First-principles data

crystal	symmetry	theory	cell volume per atom [Å³/atom]	experiment
Ag₂SnTe₃ (silver tin telluride)	Fdd2	PBEsol	32	-
MgFe4Rh5	P4/mmm	PBEsol	13	-
NaBaAgSnSe₄	I-4	PBEsol+D3(BJ)+SOC	27	-
VGe₂ (vanadium germanide)	P6₂22	r²SCAN+rVV10	14	-
V4W3	I4/mmm	PBEsol	14	-
ScZr₄In intermetallic	Cmmm	r²SCAN	23	-
BaBiO₃ (barium bismuth oxide)	P-1	MACE-MPA-0 (machine-learned potential)	17	BaBiO3 (C2/m): volume 16.42 Å³/atom (diffraction)
ordered PbSnTe₁.₂₅Se₀.₇₅	Cm	rev-vdW-DF2	31	-
RhSn4	P4/nbm	r²SCAN	23	-
In6P2As3Sb	P2/m	r²SCAN	23	-
Co₂Pt₃ intermetallic	I4/mmm	MACE-MPA-0 (machine-learned potential)	14	-
Sc₃HfTiN₄ (scandium hafnium titanium nitride)	C2/m	MACE-MPA-0 (machine-learned potential)	13	-
Ti₃Sn intermetallic	I4/mmm	PBEsol	17	-
Zr₃PtNi₂Zn₃ intermetallic	P-62m	SevenNet-0 (machine-learned potential)	16	-
ordered Rb₁.₅Li₀.₅AgBi	Pm	HSE06	37	-
ordered Mg₀.₅Cd₀.₅S₀.₅Se₀.₅	Cm	HSE06	26	-
ordered W₀.₂₅Mo₀.₇₅SeTe	Cm	r²SCAN+D3(BJ)	23	-
CsCrSe₂ (cesium chromium selenide)	R3m	r²SCAN+rVV10	26	-
Pd3Ni3GeSi2	P-62m	r²SCAN	13	-
NbMo₈ intermetallic	I4/mmm	PET-OMAD-S (machine-learned potential)	16	-
Zr₃Co₂Cu₃ intermetallic	P-62m	PBEsol	15	-
Ca₂HfIr₃ intermetallic	P6₃/mmc	PBEsol	19	-
Zn₆S₂Te₃Se	P1	PBEsol	24	-
HgBa₂CuO₄ (mercury barium copper oxide)	P4/mmm	PBEsol	18	-
SnS₂ (tin sulfide)	Pa-3	PBEsol	21	-
B2 ScZn	Pm-3m	LDA	17	volume 18.80 Å³/atom (diffraction)
Tl₂CdGeS₄	I-42m	r²SCAN	25	-
Ni5Ga2Si	I4/mmm	r²SCAN	11	-
Cd₂SnPbPAs₃	P1	PBEsol	28	-
ordered In₀.₂₅Ga₀.₇₅As₀.₅Sb₀.₅	P-4m2	PET-OMat-S (machine-learned potential)	28	-
PtNiCu₃ intermetallic	Imm2	r²SCAN	12	-
OsHBrCl₅	Cm	rev-vdW-DF2	24	-